Computed values

Crystal  Symmetry  experiment  Theory  Remark  Result
trigonal Mg$_{3}$ZnSiGeO$_{8}$  P3m1, No. 156  -  PBEsol+D3(BJ)  doubtful  hole effective mass (harmonic mean over directions) 1.569 m0
rhombohedral CdCl$_{2}$  R$\bar{3}$m, No. 166  band gap = 6.4 eV (single crystal, near-normal-incidence reflectance)  vdW-DF-cx  -  theoretical direct gap E$_{g}$,dir 3.718 eV